Calculated properties

Crystal; Symmetry; System; Theory; Result; expt.
rock-salt MgO; -; at 1.5 GPa; PBE+D2; theoretical bandgap energy 5.0 eV; MgO (Fm-3m) at ambient pressure: band gap = 7.8 eV (direct)
ordered In0.5Sc0.5N; R3m, #160; -; DFT-PBEsol; V/N 15 Å3/atom; -
α-Zr; P63/mmc; -; DFT-PBEsol; "elastic constant C13 72.10 GPa; elastic constant C33 173.2 GPa; elastic constant C44 22.87 GPa; isotropic Poisson ratio (VRH) 0.354; polycrystalline longitudinal sound velocity 4.585 km/s; transverse elastic wave velocity in the polycrystal 2.181 km/s"; C13 = 65.3 GPa (single crystal, 298 K), C33 = 164.8 GPa (single crystal, ultrasonic), C44 = 32 GPa (hcp, single crystal, 298 K), Poisson's ratio = 0.33 (hcp, polycrystal, 97.6% purity, textured), longitudinal speed of sound = 4.65 km/s (polycrystal, 293 K), transverse speed of sound = 2.22 km/s
antifluorite Rb2S; Fm-3m; +2.25% uniaxial strain along [001]; PET-MAD-S 1.6 (machine-learned potential); V/N 39 Å3/atom; unstrained Rb2S (Fm-3m): volume = 37.31 Å³/atom (diffraction)